Formula	Space group	Case	Method	Remark	Result	measured
TiMoC2	R-3m, #166	substitutional chlorine impurity at the carbon site (ClC), 1 in 14	DFT (r2SCAN)	-	density of states within about 0.4 eV of the Fermi energy 0.387 states/eV per atom	-
LiIr	P-6m2	-	DFT (PBEsol)	-	cell volume per atom 13.3 A^3/atom	volume = 13.36 Å³/atom (diffraction)
Ge3C	P-4m2, #115	-	GFN1-xTB (tight binding)	-	density of states within about 0.4 eV of the Fermi energy 0.079 states/eV per atom	-
SnSi2Ge3	I-4m2	(100) surface, 6.1 Å film, hydrogen-capped	DFT (r2SCAN)	-	calculated smallest direct gap 1.264 eV	-
ScAlCO	R-3m, #166	substitutional nitrogen impurity at the carbon site (NC), 1 in 8	DFT (LDA)	doubtful: it includes the strain energy of another functional's geometry	ΔE_sub -2.85 eV	-
ordered In0.5Ga0.5S	R3m, #160	2D slab, 3 layers	DFT (LDA)	doubtful	ionisation energy 6.35 eV	-
In3P2As	I-4m2, #119	-	PBE0@PBE	-	calculated widest band gap in the vicinity of the Fermi level 1.790 eV; calculated HOMO-LUMO gap 1.790 eV	-
Zr2SnSiO8	P-1	-	DFT (r2SCAN)	-	hole effective mass (harmonic mean over directions) 2.116 m₀	-
rhombohedral GeTe	-	neutral oxygen interstitial (O_i), 32-atom cell, Ge-rich	DFT (PBEsol)	doubtful: it includes the strain energy of another functional's geometry	defect formation enthalpy ΔHf -0.75 eV	-
Mg2Sc	P6_3/mmc, #194	substitutional aluminum impurity at the magnesium site (AlMg), 6.25% Al	DFT (LDA)	-	density of states within about 0.4 eV of the Fermi energy 0.979 states/eV per atom	-
VMo2ReS8	-	sheet	DFT (PBE)	-	calculated bandgap 1.36 eV	-
ordered Mg0.2Zn0.8O	Imm2, #44	substitutional iron impurity at the zinc site (FeZn) (site 2 of 2), 25% Fe	LDA+U	-	net spin magnetisation per cell 4.053 Bohr magnetons; highest spin moment of any atom 3.668 Bohr magnetons	-